## beta-Sn3N4, under biaxial strain of +1% in the (11-20) plane
DFT-LDA results
theoretical smallest valence-to-conduction band gap at the same k-point: 0.563 eV
expt.: unstrained Sn3N4 (Fd-3m): band gap 1.6 eV (powder, soft X-ray absorption and emission spectroscopy)

## BaMg2P2 in P-3m1, +2.4% biaxial strain in the (10-10) plane
GW (G0W0@LDA) results
theoretical smallest valence-to-conduction band gap at the same k-point: 2.251 eV

## Pb2SeTe in R-3m, rhombohedral, pressure: 1 GPa
r2SCAN meta-GGA results
theoretical smallest valence-to-conduction band gap at the same k-point: 0.663 eV
expt.: PbSe0.5Te0.5 (alloy, Fm-3m) at ambient pressure: band gap 0.3 eV (300 K, optical gap)

## Mg2Cd2I5Cl3, atomically thin sheet, biaxial in-plane strain ε = +4%
DFT (PBE) results
theoretical smallest valence-to-conduction band gap at the same k-point: 2.440 eV

## SiGe5N8 in Pm, monoclinic
HSE06 hybrid DFT results
theoretical smallest valence-to-conduction band gap at the same k-point: 4.125 eV

## rock-salt MgS in Fm-3m, cubic
PW91 results
theoretical smallest valence-to-conduction band gap at the same k-point: 3.540 eV

## GeO2 in I41/amd, tetragonal
GW (G0W0@PBE) results
theoretical smallest valence-to-conduction band gap at the same k-point: 5.639 eV
expt.: GeO2 (rutile, P42/mnm): band gap 4.68 eV (10 K, optical absorption)

## HfZr3O8 in P1, +3% uniaxial strain along [001]
HSE06@PBE results
theoretical smallest valence-to-conduction band gap at the same k-point: 5.782 eV

## CsNbO3 in R3m, rhombohedral
DFT (PBE) results
theoretical smallest valence-to-conduction band gap at the same k-point: 3.723 eV

## RuS2 in Pnnm, orthorhombic
DFT (PBE) results
theoretical smallest valence-to-conduction band gap at the same k-point: 1.387 eV
expt.: RuS2 (Pa-3): smallest direct gap 1.85 eV

## Pb5SSe4 in R3m, rhombohedral
SCAN results
theoretical smallest valence-to-conduction band gap at the same k-point: 1.355 eV

## CaZn2P2 in P-3m1
DFT (PBE) results
theoretical smallest valence-to-conduction band gap at the same k-point: 1.091 eV

## Tl2Ge2Cl3Br3 in P-4m2, tetragonal
rSCAN results
theoretical smallest valence-to-conduction band gap at the same k-point: 0.411 eV

## InScO3 in P63/mmc, hexagonal
DFT-LDA results
theoretical smallest valence-to-conduction band gap at the same k-point: 2.282 eV

## B6N3AsP2 in Cm, monoclinic, under biaxial strain of +2% in the (001) plane
GFN1-xTB (tight binding) results
theoretical smallest valence-to-conduction band gap at the same k-point: 1.350 eV

## PtSnSe in P213, cubic
HSE06 hybrid DFT results
theoretical smallest valence-to-conduction band gap at the same k-point: 1.032 eV